[PBEsol] Fe2Co3Ni3 [P-4m2, No. 115]: DOS within ~0.4 eV of E_F = 0.895 states/eV per atom, spin polarization P close to the Fermi level = -42.13 %, maximum site-projected spin moment = 2.672 μB
[PBEsol] La8O4Se3S5 [P1, No. 1]: volume = 23 Å³ per atom
[PBE+D3(BJ)] 2H-SnS2 [P-3m1, No. 164], sheet, layer count 2: electron effective mass m* = 0.39 m_e
[PBEsol] IrCu5Al4(010) surface [C2/m, No. 12], 8.0 Å thick layer: DOS within ~0.2 eV of E_F = 0.438 states/eV per atom
[PBEsol] HfZrN2 [P4/nmm, No. 129], neutral Hf antisite on the Zr site, calculated in a cell of 32 atoms: DOS within ~0.4 eV of E_F = 0.311 states/eV per atom
[rev-vdW-DF2] MoO3-II, sheet, layer count 2: calculated minimum direct band gap = 2.562 eV; vs experiment: MoO3 (orthorhombic alpha-MoO3, Pnma): smallest direct gap = 3.2 eV (nanostructure, diffuse reflectance spectroscopy)
[r2SCAN] SnGeSi4(11-20) surface [P3m1, No. 156], H-passivated thin film, t = 6.1 Å: γ (relative to bulk and molecular H2) = 0.136 J m-2
[HSE06+D3(BJ)] BAlAs2 [P-4m2, No. 115], neutral Al antisite on the B site, calculated in a cell of 32 atoms: calculated maximum gap around the Fermi energy = 1.329 eV, calculated E_LUMO − E_HOMO = 1.329 eV
[PBEsol] zinc-blende InP(110) surface [F-43m, No. 216], 4.2 Å thick layer: electron affinity (EA) = 3.7 eV; vs experiment: electron affinity = 4.38 eV (single crystal, (110) face, photoelectric threshold minus gap)
[PBEsol] MgZnO2 [Cm, No. 8], neutral Mg vacancy (site 2 of 3), calculated in a cell of 36 atoms: cell spin magnetic moment = 2 μB, maximum site-projected spin moment = 0.250 μB
[PBE] TiCo2Al(110) surface [P4/mmm, No. 123], 8.3 Å thick layer: DOS within ~0.2 eV of E_F = 0.452 states/eV per atom
[PBE] rutile HfO2(001) surface, 4.8 Å thick layer: electron affinity (EA) = 2.2 eV; vs experiment: HfO2 (phase not stated): electron affinity = 2.5 eV
[RPBE] Cd4MgZn3Te8 [I-4m2, No. 119]: hole effective mass (harmonic mean over directions) = 0.195 m_e, ΔH_mix relative to CdZnTe2 (P-4m2) and CdMgTe2 (P-4m2) = 2.197 meV/atom
[PBEsol] Fe2Co2PtNi(010) surface [Amm2, No. 38], 5.5 Å thick layer: mean nearest-neighbor separation = 2.467 Å, film thickness (nucleus to nucleus) = 3.701 Å, minimum distance between any two atoms = 2.416 Å
[PBEsol] C40 TaSi2 [P6422], (0001) surface, 8.7 Å film: surface energy γ = 2.6 J m-2
[PBEsol] Sn4Ge7Si [P3m1], neutral Sn-on-Ge antisite (site 1 of 7), 36-atom cell, from the pure elements: formation enthalpy = 0.3 eV
[HSE06@PBE] Si3N4, (0001) film, about 7 Å thick, with As for the outermost N: calculated electronic band gap = 1.9 eV
[PBE] Sc4Se3Te3, sheet: unit-cell parameter a = 4.016 Å, b = 6.970 Å, geometric thickness (center to center of the outermost atoms) = 6.795 Å
[LDA] L10 AgAu [P4/mmm, No. 123] (remark: doubtful: it includes the strain energy of another functional's geometry): ΔE_mix vs. Fm-3m Au and Fm-3m Ag = -66.85 meV/atom
[MACE-MPA-0 (machine-learned potential)] MgZnCd4O6 [P3m1, No. 156]: compression modulus = 96 GPa
[r2SCAN] SnSiO4 [Cmmm, No. 65], In atom occupying a Sn lattice site, on 1 of 4 sublattice sites: unit-cell parameter a = 6.293 Å, b = 6.491 Å, c lattice constant = 2.947 Å, average distance from the dopant site to its 6 nearest neighbors = 2.102 Å, ΔV/V (per-atom volumes) = 1.510 %
[MACE-MPA-0+D3(BJ) (machine-learned potential)] Bi2O2BrCl [Imma], sheet, 2 layers: cleavage energy = 0.3 J m-2
[rev-vdW-DF2] Mo4Se7S [R3m, No. 160], sheet, layer count 2 (remark: doubtful): VBM depth below vacuum = 5.2 eV
[PBEsol] W2Re [Fmmm], (001) surface, 13.3 Å film: calculated electronic band gap = 0.0 eV
[HSE06] Ge2BiSbTe5(010) surface [Cm, No. 8], 9.3 Å thick layer (remark: doubtful: the k-mesh, or the interpolation on it, may be too coarse): calculated electronic band gap = 0.5 eV
[HSE06@PBE] Zn3S2Se [P3m1, No. 156]: calculated maximum gap around the Fermi energy = 2.684 eV, calculated E_LUMO − E_HOMO = 2.684 eV
[PBE+D3(BJ)] hexagonal GaTe: unit-cell parameter a = 4.075 Å, c lattice constant = 16.63 Å, ρ = 5.481 g/cm^3, mean nearest-neighbor separation = 2.560 Å, mean interlayer distance = 8.314 Å; vs experiment: a = 4.02, c = 16.71 Å (hexagonal, layered); GaTe (monoclinic, C2/m): density = 5.44 g/cm³
[r²SCAN+rVV10] WMoS4 [P-6m2, No. 187], Re atom occupying a Mo lattice site, on 1 of 4 sublattice sites: calculated maximum gap around the Fermi energy = 0.629 eV, calculated E_LUMO − E_HOMO = 0.000 eV; vs experiment: undoped WMoS4 (alloy, P63/mmc): band gap = 1.4 eV (photoluminescence at ambient conditions)
[TPSS] HfZr2TiN4 [P2/m, No. 10], S atom occupying a N lattice site (next to 2 Hf, 1 Ti and 3 Zr), on 1 of 16 sublattice sites: DOS within ~0.4 eV of E_F = 0.356 states/eV per atom
[r²SCAN+D3(BJ)] Sb2S3 [C2/m]: unit-cell parameter a = 14.39 Å, b = 3.788 Å, c lattice constant = 9.456 Å
[PBEsol] Ta3NbC3 [R3m, No. 160], N atom occupying a C lattice site (site 2 of 3), on 1 of 12 sublattice sites: substitution energy E_sub = -1.1 eV
[MACE-MPA-0 (machine-learned potential)] PtCuAl2 [P21, No. 4]: minimum optical phonon frequency ω_min at the Γ point (imaginary modes negative) = 84.69 cm^-1